Calculated properties

hexagonal ScTe (scandium monotelluride) in P63/mmc, neutral vacancy on the Te sublattice (V_Te) (site 2 of 2), 32-atom cell / r²SCAN / density of states within about 0.4 eV of the Fermi level: 0.731 states/eV per atom
Cu3Al in Pmmn / SevenNet-0 (machine-learned potential) / formation energy: -0.2 eV/atom [measured: Cu3Al (phase not stated): formation enthalpy = -16.8 kcal/mol (298 K)]
trigonal In2GaP3 in P3m1, Mg substitutional on In (Mg_In) (site 2 of 2), 1 in 8 / PBE+D3 / substitution energy: 0.0 eV
corundum divanadium trioxide (0001), 4.7 Å film / GGA-PBEsol / mean distance to the nearest neighbour: 1.818 Å / distance between the film's outermost nuclei: 3.653 Å / shortest distance between two atoms: 1.784 Å
GaTe (gallium monotelluride), S substitutional on Te (S_Te) in a sheet, 1 in 18 / GGA-PBEsol / calculated widest gap near the Fermi level: 1.560 eV / calculated gap between filled and empty levels: 1.560 eV
SiGe in Ama2 / GGA-PBEsol / lattice constant a: 3.932 Å / lattice constant b: 11.10 Å / lattice constant c: 7.859 Å / density: 3.900 g/cm³ / mean distance to the nearest neighbour: 2.382 Å / shortest distance between two atoms other than H: 2.366 Å
rhombohedral KYS2 in R-3m / GGA-PBE / lattice constant a: 4.046 Å / lattice constant c: 22.05 Å / density: 3.063 g/cm³ / mean distance to the nearest neighbour: 2.876 Å / shortest distance between two atoms: 2.767 Å [measured: a = 4.022, c = 21.884 Å (293 K, diffraction)]
triclinic Y2Ga2AlInN6 in P1, neutral vacancy on the Y sublattice (V_Y) (site 1 of 2), 36-atom cell, from the pure elements / GGA-PBE / formation energy: 8.5 eV
WN2 in P-6m2, (11-20) surface, 5.8 Å film / GGA-PBEsol / work function: 3.9 eV
orthorhombic Rb3KHg2O4 in Amm2 / GGA-PBEsol / formation energy: -1.1 eV/atom
tetragonal ZnAlGaSe4 in I-4 / GGA-PBE / transverse speed of sound in a polycrystal: 2.287 km/s / elastic Debye temperature: 258.3 K
Ge6S2SeTe3 in P1, neutral Ge-on-S antisite (site 1 of 2), 24-atom cell, from the pure elements / GGA-PBEsol / formation energy: 1.4 eV
InAs (indium monoarsenide), (1 1 0) facet, 12.9 Å film / GGA-PBEsol / ionization potential: 4.9 eV [measured: ionisation energy = 5.31 eV (single crystal, (110) face, 2.5e+15 carriers per cm³, 300 K, photoelectric emission)]
trigonal Ag3In (10-10) in P-3m1, 10.4 Å film / GGA-PBEsol / density of states within about 0.2 eV of the Fermi level: 0.302 states/eV per atom
Mg2ZnCl6, sheet / r²SCAN / electron affinity: 2.7 eV
2H-copper(I) gallium oxide in P63/mmc, F substitutional on O (F_O), 25% F / PBE0 (remark: doubtful) / net spin moment of the cell: 0.056 μB / largest spin moment on one atom: 0.022 μB
VCo2Al in Fm-3m, (110) surface, 8.0 Å film / r²SCAN (remark: doubtful) / magnetic moment: 0.2 μB/atom
orthorhombic Ba2PdO3 in Immm, F substitutional on O (F_O) (next to 1 Pd), 1 in 15 / GGA-PBEsol / lattice constant a: 3.807 Å / lattice constant b: 4.114 Å / lattice constant c: 13.29 Å / mean distance from the doped site to its nearest neighbour: 2.239 Å / change in volume per atom: 0.856 %
Hf2ZrCN2 in I4mm, Ti substituting for Hf (next to 1 C and 5 N), 10% Ti / r²SCAN / density of states within about 0.4 eV of the Fermi level: 0.239 states/eV per atom
2H epsilon-gallium monoselenide, neutral vacancy on the Ga sublattice (V_Ga) (site 2 of 2), under -0.75% of biaxial strain in the (0001) plane, 32-atom cell, Se-rich / PBE+D3 (remark: doubtful: it includes the strain energy of another functional's geometry) / formation energy: 1.3 eV
monoclinic CuTe2Cl in P21/c, nanosheet, 2 layers / HSE / electron affinity: 4.4 eV
SnPtSe4 in P2/m, sheet, 2 layers / DFT-LDA / electron affinity: 4.9 eV
bcc Fe in Im-3m / EAM (force field) / volume: 12 Å³/atom [measured: volume = 11.64 Å³/atom (10 K, diffraction)]
cotunnite-type calcium dihydride (0 1 0), 7.1 Å film / SCAN / calculated band gap: 3.7 eV